1. BaMgAu2Al2 in P-3m1: r²SCAN+D3(BJ) computed electronic band gap 0.00 eV
2. rhombohedral HfS₂ in #166: PBE0 (remark: doubtful: the step to a band edge, which was taken from another method's bands, may not hold here) computed electronic band gap 2.69 eV; vs expt.: HfS2 (1T, CdI2-type, P-3m1): band gap 1.99 eV (300 K, optical absorption)
3. CsCl-type LiPd in Pm-3m, +3% biaxial strain in the (111) plane: DFT (LDA) computed electronic band gap 0.00 eV
4. monoclinic LaHfN₂I in #11, external pressure of 2 GPa: r²SCANh computed electronic band gap 2.84 eV
5. tetragonal ordered Hf₀.₅Zr₀.₅Rh₃ in #123: BLYP computed electronic band gap 0.00 eV
6. orthorhombic BiSbIn₂O₆ in #31, under uniaxial strain of +1% in the [001] direction: DD-RSH-CAM+SOC computed electronic band gap 3.45 eV
7. cubic Au₃In in #221: DFT-HSE06 computed electronic band gap 0.00 eV
8. orthorhombic K₃SbS₂Se₂ in #42: MN15-L computed electronic band gap 2.44 eV
9. trigonal Ga₃SbTe₂ in #164: optB86b-vdW computed electronic band gap 0.00 eV
10. monoclinic Cs₂Cd₂SPo₂ in #12, under uniaxial strain of +3% in the [001] direction: B1WC computed electronic band gap 1.77 eV
11. orthorhombic Ga₂Se₂Te in #71, constrained to the Sc₂Se₂Te lattice: DFT-r2SCAN computed electronic band gap 0.00 eV
12. chalcopyrite BeSiN₂: r²SCAN50 computed electronic band gap 7.88 eV